Ni2PtAl3 (Cmmm) by HSE06 hybrid DFT => atomic volume 12.7 Å³ per atom
LaAlOTe₂ (Pca2₁) by DFT (PBEsol) => atomic volume 24.4 Å³ per atom
Na₂ScBO₄ (I4̄) by r2SCAN meta-GGA => atomic volume 11.7 Å³ per atom
CoSiO₃ (Pmma) by rVV10 (remark: doubtful: the cell isn't fully relaxed) => atomic volume 12.1 Å³ per atom; vs lab value: CoSiO3 (Pbca): volume = 10.62 Å³/atom (diffraction)